- La6IrO12 (R-3), +1.6% uniaxial strain along [0001]: r2SCAN+D3(BJ)-ATM max. atomic spin moment m$_s$ 1.398 Bohr magnetons, energy relative to the unstrained structure 1.946 meV atom⁻¹, uniaxial tensile stress (negative in compression) 2.405 GPa
- cubic CaTiF$_6$ (calcium fluorotitanate) (Fm$\bar{3}$m, no. 225): r2SCAN+rVV10+SOC cell volume per atom 17.3 Å3/atom [observed: CaTiF6 (R-3m): volume 16.99 Å³/atom (diffraction)]
- orthorhombic Ta$_2$O$_5$ (ditantalum pentoxide) (Cmmm, no. 65): hybrid DFT (HSE06) distance from Ta to its farthest first-shell neighbor 2.198 Å
- MgSn4Se5 (R-3m), -1% biaxial strain in the (0001) plane: hybrid DFT (HSE06) D(E) averaged from about 0.2 eV below to about 0.2 eV above E$_F$ 0.024 states/eV per atom, energy relative to the unstrained structure 1.394 meV atom⁻¹, direction-averaged in-plane stress σ$_{ip}$ (positive for tension) -0.851 GPa
- orthorhombic Sc$_2$NiSb (Amm2, no. 38): DFT (r2SCAN) unit-cell parameter a 3.962 Å, length of lattice vector b 3.888 Å, length of lattice vector c 10.43 Å, mass per unit volume 5.588 g/cm^3, average distance from each atom to its closest neighbor 2.663 Å
- anti-CdI2-type dititanium monoxide, applied [11$\bar{2}$0]–[1$\bar{1}$00] shear of +1.5%: HSE12s lowest Γ-point phonon frequency excluding acoustic modes (imaginary reported as negative) 184.9 cm^-1
- tetragonal ordered La$_2$Si$_{0.5}$Ge$_{0.5}$S (I$\bar{4}$m2, no. 119): DFT (LDA) ΔE$_f$ -1.53 eV/atom
- Hf3N (P6322): HSEsol (remark: without LO-TO splitting) highest phonon wavenumber at q = 0 (without LO–TO splitting) 552 cm^-1
- monoclinic ordered Cd$_{0.25}$Zn$_{0.75}$Se$_{0.5}$Te$_{0.5}$ (Cm, no. 8): DFT (r2SCAN) ΔE$_f$ -0.67 eV/atom
- tetragonal TiPt$_5$P (P4/mmm, no. 123): HISS calculated band gap 0.00 eV
- monoclinic NaAlSe$_2$ (C2/c, no. 15), +0.8% equibiaxial strain in (001): DFT-PBEsol energy relative to the unstrained structure 0.179 meV atom⁻¹, direction-averaged in-plane stress σ$_{ip}$ (positive for tension) 0.260 GPa
- Ti2Sn3S7Se3 (P3m1): DFT (LDA) (remark: doubtful: it includes the strain energy of another functional's geometry) ΔE$_f$ -0.75 eV/atom
- trigonal GeS (germanium(II) sulfide) (P3m1, no. 156): M06-SX calculated band gap 1.18 eV [observed: GeS (Pnma): band gap 1.6 eV]
- BaScCuTe3 (P21/m): DFT (r2SCAN) ΔE$_f$ -1.36 eV/atom
- cubic Y$_3$AlN (Pm$\bar{3}$m, no. 221): DFT-PBEsol lowest Γ-point phonon frequency excluding acoustic modes (imaginary reported as negative) 140.9 cm^-1, EPC constant λ 0.206, electron MFP at 300 K 10.13 nm
- Zr4AgGa (I422), -2.4% uniaxial strain along [100]: hybrid DFT (HSE06) cell volume per atom 20.7 Å3/atom
- orthorhombic Y$_2$Ir$_2$Cu (Immm, no. 71), -3% strain applied along the [010] axis: DFT (r2SCAN) D(E) averaged from about 0.2 eV below to about 0.2 eV above E$_F$ 0.610 states/eV per atom, energy relative to the unstrained structure 7.589 meV atom⁻¹, uniaxial tensile stress (negative in compression) -4.164 GPa
- TaPd2Zn (Fmmm): DFT-PBEsol (remark: doubtful: it relaxed to a cell whose proportions differ from the given one's by over 8%) D(E) averaged from about 0.4 eV below to about 0.4 eV above E$_F$ 0.751 states/eV per atom, highest Gamma-point phonon wavenumber of the calculated cell 219.5 cm^-1
- trigonal InAl$_2$PAs$_2$ (P3m1, no. 156), +2% strain applied along the [0001] axis: PET-MAD-S 1.6 (machine-learned potential) cell volume per atom 24.1 Å3/atom
- orthorhombic Ga$_3$BP$_3$Bi (Amm2, no. 38): DFT (r2SCAN) ΔE$_f$ -0.19 eV/atom
- cubic V$_3$Al (Pm$\bar{3}$n, no. 223): DFT (LDA) magnetic moment 0.00 μB per atom
- monoclinic Zr$_2$GaO (Cm, no. 8): HISS D(E) averaged from about 0.4 eV below to about 0.4 eV above E$_F$ 0.503 states/eV per atom
- rhombohedral BaCaPdGa (R3m, no. 160): DFT (r2SCAN) ρ$_0$ × λ (∥ c) 30.47 10⁻¹⁶ Ω m²
- TiSi3C4 (Amm2), -2% biaxial strain in the (001) plane: hybrid DFT (HSE06) calculated band gap 2.34 eV
- K4ZnBiSb (R3m): PET-OMAD-S (machine-learned potential) ΔE$_f$ -0.38 eV/atom
- TiSiO4 (Cmmm), +1.5% shear strain between [010] and [001]: DFT (r2SCAN) lowest Γ-point phonon frequency excluding acoustic modes (imaginary reported as negative) 154.3 cm^-1, isotropic average of the lattice thermal conductivity tensor at 300 K 28.44 W m-1 K-1, mean κ$_{lat}$ of the monoisotopic crystal at T = 300 K 28.69 W m-1 K-1
- BaLaTe2 (R-3m): DFT (LDA) D(E) averaged from about 0.2 eV below to about 0.2 eV above E$_F$ 0.480 states/eV per atom, ⟨v$_F$⟩ 5.532 10⁵ m/s
- monoclinic P$_2$Se (P2$_1$/m, no. 11), -1.5% equibiaxial strain in (001): revM11 calculated band gap 4.37 eV
- rhombohedral Ti$_3$N$_2$ (R$\bar{3}$c, no. 167): DFT (r2SCAN) phonon-limited basal-plane resistivity at 300 K 51.12 μΩ·cm, phonon-limited resistivity along the c axis at 300 K 34.72 μΩ·cm, EPC constant λ 0.366, electron MFP at 300 K 4.915 nm
- rhombohedral ordered Cd$_{0.2}$Zn$_{0.8}$S$_{0.2}$Se$_{0.8}$ (R3m, no. 160): Hartree-Fock calculated band gap 8.24 eV
- monoclinic AgCuGa$_2$Te$_2$S$_2$ (C2, no. 5): PET-MAD-S 1.6+D3(BJ) (machine-learned potential) cell volume per atom 23.6 Å3/atom
- monoclinic ZrSe$_2$ (zirconium(IV) selenide) (P2$_1$/m, no. 11): AM05 cell volume per atom 22.7 Å3/atom